{"formula": "ZrCrN2", "sg": "R-3m", "case": "at 6 gigapascals", "xc": "BLYP", "V/N [Å^3/atom]": 10.6}
{"formula": "PNbS4", "sg": "I-4", "case": "(001) plane strained biaxially by -1%", "xc": "r²SCAN", "min. optical phonon freq. at Γ (imag. as negative) [cm^-1]": 112.0}
{"formula": "Co2SiGe", "sg": "Pmc2_1", "xc": "GGA-PBEsol", "DOS near E_F (about ±0.2 eV) [states/eV per atom]": 0.739}
{"formula": "K2PtH6", "sg": "Fm-3m", "xc": "LAK", "theoretical E_g (direct) [eV]": 4.390}
{"formula": "MoReSn2S8", "sg": "P3m1", "case": "-3% biaxial strain in the (0001) plane", "xc": "PBE+D3(BJ)", "theoretical VBM–CBM gap [eV]": 0.00}
{"formula": "HfZrGe2O8", "sg": "Amm2", "xc": "GGA-PBEsol", "formation energy from the elements [eV/atom]": -2.45}
{"formula": "In2GaAl3N6", "sg": "Cm", "case": "ε_[010] = -0.8%, uniaxial", "xc": "GGA-PBEsol", "remark": "doubtful", "hole effective mass m_h* harmonically averaged over directions [m0]": 0.566}
{"formula": "L11 NiCu", "case": "at 1.5 gigapascals", "xc": "r2SCAN+rVV10", "remark": "doubtful", "net magnetization [μB per atom]": 0.12}
{"formula": "trigonal BaSi2", "sg": "P-3m1", "xc": "GGA-PBEsol", "DOS near E_F (about ±0.2 eV) [states/eV per atom]": 0.377, "mean Fermi velocity ⟨v_F⟩ [10⁵ m/s]": 5.944, "shear modulus (VRH average) [GPa]": 38.09, "VRH Young's modulus [GPa]": 93.47, "C11 [GPa]": 116.6, "C12 [GPa]": 37.74}
{"formula": "WO3", "sg": "Cmcm", "case": "ε_[001] = +2.4%, uniaxial", "xc": "r²SCAN", "m_e* [m0]": 0.34, "observed": "unstrained WO3 (P21/c): electron mass 0.9 m_e (298 K, approximate value)"}
{"formula": "GaBP2", "sg": "P3m1", "xc": "GGA-PBEsol", "C44 [GPa]": 62.28, "Poisson's ratio (Voigt–Reuss–Hill average)": 0.228, "hardness (Vickers, empirical estimate) [GPa]": 11.08, "longitudinal wave velocity of the polycrystalline aggregate [km/s]": 7.399, "shear sound speed (polycrystalline) [km/s]": 4.394, "Debye temperature (elastic) [K]": 580.1}
{"formula": "3R-GaSe", "case": "+2.4% biaxial strain parallel to (0001), zero out-of-plane strain", "xc": "rev-vdW-DF2", "remark": "doubtful: the gap is so narrow that the bands may be inverted", "m_e* [m0]": 0.06, "observed": "unstrained GaSe (hexagonal, P63/mmc): electron mass 0.5 m_e (in the basal plane)"}
{"formula": "Sn2TeS", "sg": "P4/mmm", "case": "at the lattice parameters of Pb2TeS", "xc": "GGA-PBEsol", "incompressibility [GPa]": 37}
{"formula": "In2S3", "sg": "Cc", "xc": "GGA-PBE", "theoretical E_g (direct) [eV]": 1.018, "observed": "In2S3 (β, I41/amd): smallest direct gap 2.03 eV (300 K, optical)"}
{"formula": "FeNiO2", "sg": "C2/m", "xc": "LDA", "maximum site-projected spin moment [Bohr magnetons]": 3.157}
{"formula": "SnSSe", "sg": "P2/m", "xc": "PBE+D3(BJ)", "formation energy from the elements [eV/atom]": -0.44}
{"formula": "PtCo2NiSi4", "sg": "Pm", "xc": "GGA-PBEsol", "DOS near E_F (about ±0.2 eV) [states/eV per atom]": 0.306}
{"formula": "MgZn3O4", "sg": "Pm", "xc": "GGA-PBE", "theoretical E_g (direct) [eV]": 1.310, "observed": "MgZn3O4 (alloy, P63mc): band gap 3.83 eV (film, optical absorption)"}
{"formula": "LuEu2Rh3Si8", "sg": "Immm", "xc": "PBE+U", "length of lattice vector a [Å]": 4.184, "length of lattice vector b [Å]": 9.354, "lattice constant c [Å]": 12.16}
{"formula": "ScAlP2", "sg": "P3m1", "xc": "GW (G0W0 from PBE)", "theoretical E_g (direct) [eV]": 2.720}
{"formula": "BaPbZr2O6", "sg": "Pmm2", "case": "-3% biaxial strain in the (001) plane", "xc": "SevenNet-0 (machine-learned potential)", "strain-induced change in total energy [meV/atom]": 19.12, "avg. in-plane stress (+ = tension) [GPa]": -6.021}
{"formula": "Sn2NS", "sg": "P4/mmm", "xc": "GGA-PBEsol", "C33 [GPa]": 132.4, "C44 [GPa]": 20.20, "Poisson's ratio (Voigt–Reuss–Hill average)": 0.326, "longitudinal wave velocity of the polycrystalline aggregate [km/s]": 4.408, "shear sound speed (polycrystalline) [km/s]": 2.242, "Debye temperature (elastic) [K]": 276.3}
{"formula": "HfZr2GeO8", "sg": "I-4", "case": "-0.5% biaxial strain in the (001) plane", "xc": "HSE06@PBE", "theoretical E_g (direct) [eV]": 6.417}
{"formula": "gamma-TaNO", "case": "(001) plane strained biaxially by +2%", "xc": "GGA-PBEsol", "length of lattice vector a [Å]": 13.29, "length of lattice vector b [Å]": 3.928, "lattice constant c [Å]": 6.632, "ρ_calc [g cm⁻³]": 8.522, "average nearest-neighbour interatomic distance [Å]": 1.955, "distance from tantalum to the closest atom in its first coordination shell [Å]": 1.907, "observed": "TaNO (C2/m): a = 12.931, b = 3.874, c = 6.698 Å (powder X-ray diffraction, on the paper's own axes)"}
{"formula": "TaW", "sg": "Cmmm", "case": "+2% uniaxial strain along [010]", "xc": "GGA-PBEsol", "DOS near E_F (about ±0.2 eV) [states/eV per atom]": 0.734, "mean Fermi velocity ⟨v_F⟩ [10⁵ m/s]": 6.511}
{"formula": "CaSn3O4", "sg": "Cm", "case": "at 2 gigapascals", "xc": "r2SCAN+rVV10", "m_e* [m0]": 1.34}
{"formula": "Sr2MnFeO6", "sg": "P4/mmm", "xc": "GGA-PBE", "maximum site-projected spin moment [Bohr magnetons]": 2.880}
{"formula": "NiAs-type PtBi", "sg": "P63/mmc", "case": "at 3 GPa", "xc": "rev-vdW-DF2", "V/N [Å^3/atom]": 23.4, "observed": "PtBi (P63/mmc) at ambient pressure: volume 22.13 Å³/atom (diffraction)"}
{"formula": "ZrTiGe2Si2", "sg": "C2", "case": "(001) plane strained biaxially by +3%", "xc": "r²SCAN", "DOS near E_F (about ±0.2 eV) [states/eV per atom]": 0.327, "strain-induced change in total energy [meV/atom]": 21.20, "avg. in-plane stress (+ = tension) [GPa]": 6.634}
{"formula": "TiCo2Be", "sg": "Fm-3m", "xc": "GGA-PBEsol", "remark": "doubtful", "DOS near E_F (about ±0.2 eV) [states/eV per atom]": 0.171}
{"formula": "Ta3Co3Ge2Si", "sg": "P-6", "xc": "revTPSS", "theoretical VBM–CBM gap [eV]": 0.00}
{"formula": "cubic SrTiO3", "sg": "Pm-3m", "case": "+3% biaxial strain in the (001) plane", "xc": "GGA-PBE", "V/N [Å^3/atom]": 12.8, "observed": "unstrained SrTiO3 (Pm-3m): volume 11.91 Å³/atom (diffraction)"}